Simulation summary

PdSn4 (space group Ccce)
functional: DFT (PBEsol)
volume per atom: 23.6 Å^3/atom
measured: volume = 23.55 Å³/atom (diffraction)

LiMn2InTe4 (space group I-42m)
functional: MACE-MPA-0 (machine-learned potential)
volume per atom: 33.1 Å^3/atom

MoHfN2 (space group P4/nmm)
functional: DFT (PBE)
mass density: 11.51 g/cc
mean nearest-neighbour distance: 2.195 angstrom
unit cell dimension a: 3.103 angstrom
length of lattice vector c: 9.069 angstrom
mean Mo-site bond distance (CN = 6): 2.218 angstrom

AlGa3O6 (space group Cm), (001)-plane biaxial strain: +0.8%
functional: GLLB-SC
computed bandgap: 5.13 eV
measured: Al0.5Ga1.5O3 (alloy, monoclinic beta, C2/m): band gap = 5.15 eV (film, XPS energy loss onset)

antifluorite Li2Se
functional: PBE+D3
lowest optical phonon frequency at Γ (imaginary shown as negative): 299.2 cm⁻¹

AgLa (space group Pm-3m)
functional: CHGNet 0.3.0 (machine-learned potential)
longitudinal sound velocity v_l (polycrystalline): 2.805 km s⁻¹
speed of sound (shear waves, polycrystal): 0.905 km s⁻¹
θ_D from the mean sound velocity: 100.7 K
measured: Debye temperature = 125 K (cubic, calorimetric)

stannite Cu2CdSnSe4 (space group I-42m), -2.4% biaxial strain in the (001) plane, other dimensions held
functional: DFT (PBEsol)
mean nearest-neighbour distance: 2.407 angstrom
smallest first-neighbour distance of copper: 2.350 angstrom
maximum distance from Cu to its first-shell neighbors: 2.350 angstrom

K4SbTaO6 (space group P3), -4.5% uniaxial strain along [0001]
functional: SevenNet-l3i5+D3(BJ) (machine-learned potential)
E(ε) − E(0): 14.56 meV/atom
uniaxial stress (tension positive): -6.427 GPa